ordered Ba$_{3.75}$Sr$_{0.25}$OF$_{6}$ (Cm) was studied in PBE0, where its volume equals 21.3 Å³/atom.

Magnesium at an interstitial site in tetragonal Zn$_{2}$TiO$_{4}$ was studied in the study of a defect (r2SCAN, against HSE06's band edges, with one trapped carrier's self-interaction removed), where its defect's formation energy in mid-gap, under the growth that favours it equals 0.41 eV and its interstitial's formation energy in mid-gap, from its element equals -2.53 eV.

the Ca3 Mo1 O6(112) surface (P2$_{1}$/c) was studied in r2SCAN+rVV10, where its surface energy equals 1.21 J/m2.

Bi2 O2 S1 (Pnnm) was studied in r²SCAN, where its bulk modulus equals 57 GPa.

ordered Hf$_{0.5}$Ti$_{0.5}$O$_{2}$ (P2$_{1}$2$_{1}$2) was studied in r2SCAN (on a learned potential's structures, which DFT didn't relax again where its forces were small, with any size correction from that potential's own relaxations), where its migration barrier for interstitial Cu along the easiest path equals 0.669 eV.

Within r²SCAN, the Cu2 In1 Mg6(11$\bar{2}$1) surface (P$\bar{6}$2m) (remark: perhaps lowered by a distortion) is found to have a surface energy of 0.66 J/m2.

the Na1 Rb2 Sb1 Se4(110) surface (I$\bar{4}$2m) was studied in the study of adsorption in HSE06+D4 (starting from r2SCAN+rVV10's structures), where its adsorption energy of H by HSE06+D4 equals 0.69 eV.

Within r²SCAN, Cd2 Hg1 O3 (Immm) is found to have a bulk modulus of 143 GPa.

Within r²SCAN, cubic CaF$_{2}$ is found to have a formation energy of -4.26 eV/atom. In experiments on CaF2 (Fm-3m), the formation enthalpy is -1219.6 kJ/mol (fluorite, 298 K).

Within r²SCAN, Se1 Sn1 Y2 (Cmcm) is found to have a bulk modulus of 73 GPa.

rocksalt HfN (NSP calculation) was studied in r²SCAN, where its calculated band gap equals 0.00 eV. When HfN (Fm-3m) is measured, the band gap is 0 eV (a metal, no gap).

Within r²SCAN, Fe2 Mn13 (C2/m) is found to have a shear modulus of 50 GPa and a Young's modulus of 126 GPa.

Within PBEsol, the B2 Ta3(100) surface (P4/mbm) is found to have a work function of 4.23 eV.

Within r²SCAN, Ag1 C3 N3 O1 (Pbca) is found to have a net magnetic moment of 0.00 μB/atom.

Within r²SCAN, a neutral vacant manganese site in Al4 Fe3 Mn1 (I4/mmm) (Mn-rich limit) is found to have a formation energy of 0.19 eV.

Within HSE06, InGaN2 (Pmc21) is found to have a calculated least direct gap of 1.63 eV, a density of 6.64 g/cm³ and an energy above competing phases of 70 meV/atom. Measurements on In0.5Ga0.5N (alloy, wurtzite, P63mc) find a band gap of 1.75 eV (film, 295 K, optical absorption).

Within r2SCAN+rVV10, ZrSeCl (Pmmn) is found to have a formation energy of -1.82 eV/atom.

Al1 Ge1 Li1 Se4 (I$\bar{4}$) was studied in r2SCAN+rVV10, where its density equals 4.13 g/cm³, its energy above competing phases equals 11 meV/atom and its cohesive energy equals 3.72 eV/atom.

Ti3Sn (Cmcm) was studied in r²SCAN, where its elongation of the equilibrium shape equals 1.12, its flatness of the equilibrium shape equals 1.019, its share of the equilibrium shape on its main form of face equals 28 %, its mean surface energy of the equilibrium shape equals 1.60 J/m², its formation energy of a 5 nm particle equals -0.107 eV per atom and its sphericity of the equilibrium shape equals 0.94.

Within r2SCAN+rVV10, a neutral vacant gallium site in Ga4 Ge4 La3 (P2/m) is found to have a change of the net moment by a vacancy of 0.00 μB.

Within r²SCAN, Hg1 O6 V2 (Pbcn) is found to have a volume of 11.4 Å³/atom. In experiments on Hg1 O6 V2 (Pbca), the volume is 11.81 Å³/atom (diffraction).

Within PBEsol, the N4 O2 Zr9(10$\bar{1}$0) surface (P$\bar{3}$c1) is found to have a surface energy of 2.16 J/m2.

Au5 Pd5 Y2 (C2/m) was studied in r²SCAN, where its volume equals 17.6 Å³/atom.

Within RPBE, the Al3 Mg4(0001) surface (P6/mmm) is found to have an adsorption energy of H by RPBE of 0.04 eV.

Within HSEsol, Ag4 In4 Sn1 Te16 Zn7 (P1) (NSP calculation) is found to have a volume of 30.9 Å³/atom.

Ce1 Cu1 Ge1 (P6$_{3}$/mmc) was studied in r²SCAN, where its formation energy equals -0.70 eV/atom.

Within HSE06, La5AuTe4 (I4/mmm) is found to have a calculated band gap of 0.00 eV.

Within r²SCAN, Cd16 O1 S16 (Cm) (NSP calculation) is found to have a density of 4.70 g/cm³ and a cohesive energy of 2.82 eV/atom.

Ba6 Bi13 Se26 (Pm) was studied in r2SCAN+rVV10, where its density equals 6.83 g/cm³, its energy above competing phases equals 27 meV/atom, its cohesive energy equals 3.56 eV/atom and its states at Fermi level equals 0.31 per eV per atom.

Within the study of doping limits (r2SCAN+rVV10, against HSE06's band edges), α-GaGeTe is found to have a n-type doping limit below the conduction-band bottom of 0.03 eV and a p-type doping limit above the valence-band top of -0.91 eV.

Within r²SCAN, Ge8 Mn11 (Pnma) is found to have a shear modulus of 63 GPa and a Young's modulus of 149 GPa.

Within r²SCAN, perovskite CeScO$_{3}$ is found to have a calculated least direct gap of 0.79 eV. When CeScO3 (Pnma) is measured, the band gap is 2.91 eV.